According to DFT (r2SCAN), a tin atom occupying an antimony lattice site in As2 Ga3 Sb1 (P3m1) (1 in 4) has a lattice parameter along the a axis of 4.099 Å, a lattice parameter c of 10.18 Å, a ⟨d$_{NN}$⟩ (dopant site, 4-fold coordination) of 2.584 Å and a volumetric strain based on volume per atom of -0.439 %.
At the optB88-vdW level, a sheet of Cl2 N2 Sn1 Zr1 (C2/m) (1 layer) shows a calculated smallest direct gap of 1.387 eV.
At the DFT-PBE level, the Pt(110) surface (6.9 Å film) shows a near-Fermi-level density of states (DOS, window half-width ≈ 0.2 eV) of 1.841 states/eV per atom.
At the rev-vdW-DF2 level, Ta substituting for Hf in WHfSTe3 (P3m1) (1 in 4) shows a near-Fermi-level density of states (DOS, window half-width ≈ 0.4 eV) of 0.492 states/eV per atom.
At the PET-OMat-S (machine-learned potential) level, Ce1 Fe2 Si2 (I4/mmm) shows a volume of 15.3 Å3/atom.
At the HSE06@PBE level, the (010) surface of GeSiO4 (P21/c) (4.3 Å film) shows a calculated smallest direct gap of 4.983 eV.
At the r2SCAN+D3(BJ) level, an antimony atom occupying a selenium lattice site (site 7 of 7) in Nb2 S1 Se7 W2 (Pm) (7.14% Sb) shows a near-Fermi-level density of states (DOS, window half-width ≈ 0.4 eV) of 0.335 states/eV per atom.
At the WC level, Cd3 Se1 Te3 Zn1 (R3m) shows a calculated largest energy gap near the Fermi level of 0.317 eV and a calculated electronic gap between occupied and empty levels of 0.317 eV.
At the DFT-PBEsol level, neutral antisite indium on the tantalum sublattice in wolframite InTaO$_4$ (P2/c) (24-atom cell, from the pure elements) shows a defect formation enthalpy ΔH$_f$ of 9.24 eV.
At the DFT-PBEsol level, a neutral missing silicon atom in Li1 Rh2 Si2 (P4/mbm) (30-atom cell) shows a near-Fermi-level density of states (DOS, window half-width ≈ 0.4 eV) of 0.259 states/eV per atom.
At the DFT-PBE level, Ni (Fm-3m) shows a near-Fermi-level density of states (DOS, window half-width ≈ 0.4 eV) of 1.549 states/eV per atom, a spin polarisation in the vicinity of the Fermi level of -68.30 %, a G$_{Hill}$ of 94.00 GPa, a Young's modulus (Voigt–Reuss–Hill average) of 243.2 GPa, a C$_{11}$ of 275.9 GPa and a C$_{12}$ of 156.5 GPa. Measurements on it find a shear modulus of 76 GPa (typical value), a Young's modulus of 205 GPa (bulk), a C11 of 245 GPa (single crystal, 300 K) and a C12 of 150.8 GPa (0 K).
At the DFT-PBEsol level, the Fe1 Li1 P1(100) surface (P4/nmm) (9.2 Å film) (remark: doubtful) shows a work function φ of 4.29 eV.
According to DFT (r2SCAN), the Ni1 Si2 Ti1(001) surface (Pmmn) (9.7 Å film) (remark: doubtful: it includes the strain energy of another functional's geometry) has a surface energy γ of 1.23 J/m2.
According to DFT-PBE, a boron atom occupying a silicon lattice site (next to 1 C) in C1 Si3 (R3m) (1 in 21) has a lattice parameter along the a axis of 3.369 Å, a lattice parameter c of 17.52 Å, an average distance from the dopant atom to the nearest neighboring atom of 1.664 Å and a volumetric strain based on volume per atom of -3.042 %.
According to PBE0@PBE, a sheet of Sn2Ge2SeS3 has a calculated bandgap of 1.81 eV.
According to DFT-PBEsol, ordered FeSn$_{0.5}$Si$_{0.5}$ (P-6m2) has a volume of 14.9 Å3/atom.
At the DFT (r2SCAN) level, the Zr(001) surface (Fm-3m) (6.8 Å film) shows a work function φ of 3.78 eV. Experimentally, Zr (P63/mmc) has a work function of 4.12 eV (thermionic emission).
According to DFT-PBEsol, Ge3Si4 (R3m) has a lattice parameter along the a axis of 3.911 Å and a lattice parameter c of 67.00 Å.
At the rev-vdW-DF2 level, a sheet of ordered MoS$_{1.5}$Se$_{0.5}$ (P2$_1$/m) (1 layer) (remark: doubtful) shows a valence band maximum below the vacuum level of 6.17 eV.
According to BLYP, a neutral missing titanium atom (site 1 of 2) in In1 Li1 O6 Ti2 (R3) (40-atom cell, from the pure elements) (remark: doubtful: it includes the strain energy of another functional's geometry) has a defect formation enthalpy ΔH$_f$ of 14.54 eV.
At the PBE+rVV10L level, the Cr2 Mo1 Si6(001) surface (C222) (6.4 Å film) (remark: doubtful: it includes the strain energy of another functional's geometry) shows a surface energy γ of 2.25 J/m2.
According to DFT-PBE, Ti substituting for Na (next to 4 Al, 4 Ge, 4 Na and 1 Si) in Na2Al2SiGe (P4mm) (1 in 8) has a near-Fermi-level density of states (DOS, window half-width ≈ 0.4 eV) of 0.283 states/eV per atom, a spin polarisation in the vicinity of the Fermi level of 18.92 %, a M$_{tot}$ per cell of 1.907 μ_B and a maximum local spin moment of 0.913 μ_B.
At the r2SCAN+D3(BJ) level, AuBr (P42/ncm) shows a directionally averaged hole effective mass (harmonic mean) of 0.695 m0.
At the DFT-PBEsol level, Ba3 Nb1 O9 Sr1 Ta1 (P3m1) shows a volume of 15.5 Å3/atom.